Q: What does rev-vdW-DF2 give for hexagonal CoNbSe4 (space group No. 187)?
A: The formation enthalpy is -0.5 eV/atom.

Q: What does PBEsol give for HfZn2Al (space group P4/mmm)?
A: The formation enthalpy is -0.3 eV/atom.

Q: What does revPBE give for tetragonal In4AsSb3 (space group No. 115) (remark: doubtful: it includes the strain energy of another functional's geometry)?
A: The formation enthalpy is -0.2 eV/atom.

Q: What does MACE-MPA-0 (machine-learned potential) give for rhombohedral CaCdC2O6 (space group No. 148)?
A: The formation enthalpy is -2.0 eV/atom.

Q: What does SevenNet-l3i5 (machine-learned potential) give for tetragonal CdSnO2 (space group No. 99) (remark: doubtful: it includes the strain energy of another functional's geometry)?
A: The formation enthalpy is -1.0 eV/atom.

Q: What does MACE-MPA-0 (machine-learned potential) give for tetragonal TiZrO4 (space group No. 115)?
A: The formation enthalpy is -3.2 eV/atom.
When TiZrO4 (alloy, Pbcn) is measured, the formation enthalpy is -2024 kJ/mol (298 K, oxide-melt solution calorimetry).

Q: What does PET-OMat-S (machine-learned potential) give for Rb3GaP2 (space group C2/c)?
A: The formation enthalpy is -0.4 eV/atom.

Task: estimate the MACE-MPA-0 (machine-learned potential) result for Ge2Si5C5 (space group Cm) (remark: doubtful: it relaxed to a cell whose proportions differ from the given one's by over 8%).
Answer: formation enthalpy 0.5 eV/atom